Within vdW-DF-cx, BaPdSn2 [Cmcm] (remark: doubtful: it includes the strain energy of another functional's geometry) is found to have a formation enthalpy of -0.76 eV per atom.

Ta4N5 [I4/m, No. 87] (-3% strain applied along the [100] axis) was studied in CHGNet 0.3.0 (machine-learned potential), where its volume per atom equals 11.3 Å^3/atom.

NbV4Rh5 [P4/mmm] (+1.2% uniaxial strain along [100]) was studied in MACE-MPA-0 (machine-learned potential), where its volume per atom equals 14.3 Å^3/atom.

Within mBEEF, ordered Sn0.5Ge0.5O2 [Cmmm, No. 65] (+2.4% equibiaxial strain in (100), other strain components zero) is found to have an electron effective mass of 0.18 m0.

Within vdW-DF3-opt2, ordered Al0.75Ga0.25O [C2, No. 5] (biaxial ε∥ = +1%, (001) plane) is found to have a hole effective mass mh* harmonically averaged over directions of 1.308 m0.

chalcopyrite ZnSnP2 [I-42d] (+2% biaxial strain in the (110) plane) was studied in PET-OMAD-S (machine-learned potential), where its volume per atom equals 22.9 Å^3/atom.

Within r2SCAN50, Li2Ta2SeTe3 [P3m1, No. 156] (at a pressure of 4 GPa) is found to have a theoretical smallest valence-to-conduction band gap at the same k-point of 3.283 eV.

C15 HfNi2 was studied in DFT-LDA, where its volume per atom equals 12.9 Å^3/atom. Experiment gives HfNi2 (Fd-3m) a volume of 13.72 Å³/atom (diffraction).